crystal  symmetry  system  measured  theory  remark  top zone-centre optical mode [1/cm]
LiSePS  Pm  -  -  DFT (r2SCAN)  without LO-TO splitting  530
β1-Cu3Al  Fm-3m  -  -  hybrid DFT (HSE06)  without LO-TO splitting  281
WMoIrCo  Pmmm  -  -  DFT (LDA)  without LO-TO splitting  240
Na2Ga2OSe3  C2  +1% uniaxial strain along [010], other dimensions held  -  DFT-PBEsol  without LO-TO splitting  602
Pb4ZnS5  I4  -  -  MACE-MPA-0 (machine-learned potential)  without LO-TO splitting  246
P-Ti3AlC  -  biaxial ε∥ = -1.2%, (001) plane  -  HSE03  without LO-TO splitting  752
Mg3ZnO4  Imm2  under 12 GPa pressure  -  DFT-PBEsol  without LO-TO splitting  606
TiMoNiAl  F-43m  -  -  optB88-vdW  without LO-TO splitting  307
Al3B4N7  R3m  under 2.5 GPa pressure  -  DFT (r2SCAN)  without LO-TO splitting  1251
Sr2CdSb2  Cmc21  +0.5% uniaxial strain along [001]  -  hybrid DFT (HSE06)  without LO-TO splitting  151
SiP  C2/m  -  SiP (Cmc21): highest zone-centre phonon = 554 cm⁻¹ (polarised Raman)  rVV10  without LO-TO splitting  526
YVS4  I41/amd  -  -  DFT-PBEsol  without LO-TO splitting  515
Cd4SnTe5  I4/mmm  -  -  DFT (r2SCAN)  without LO-TO splitting  124
Ge3Si2  R-3m  (0001) biaxial strain, ε∥ = +4.5%, ε⊥ = 0  -  PET-OMAD-S (machine-learned potential)  without LO-TO splitting  415
Mg3CdO4  Pmmm  -  -  PET-OMAD-S (machine-learned potential)  without LO-TO splitting  561
CsSbCl6  R-3  +1.2% biaxial strain in the (0001) plane  -  DFT-PBEsol  without LO-TO splitting  318
Al2CO  R-3m  -  -  vdW-DF  without LO-TO splitting  735
NaCdIrH6  F-43m  -  -  PET-MAD-S 1.6 (machine-learned potential)  without LO-TO splitting  2080
ZrPtCoZn  I-4m2  -  -  DFT-PBEsol  without LO-TO splitting  212
Sr6S5Se  C2/m  -  -  MACE-MPA-0 (machine-learned potential)  without LO-TO splitting  220
BaPtGa2  R-3m  -  -  PET-OMat-S (machine-learned potential)  without LO-TO splitting  168
CdHg4S3Te2  R3m  -  -  DFT (LDA)  without LO-TO splitting  280
CsRbH2Cl4  I422  -  -  DFT-PBEsol  without LO-TO splitting  1017
HgTe  F-43m  biaxial ε∥ = -4.5%, (001) plane  HgTe (zinc blende, F-43m): highest zone-centre phonon = 116 cm⁻¹ (film, 1.5 K, resonant Raman scattering)  MACE-MPA-0 (machine-learned potential)  without LO-TO splitting  107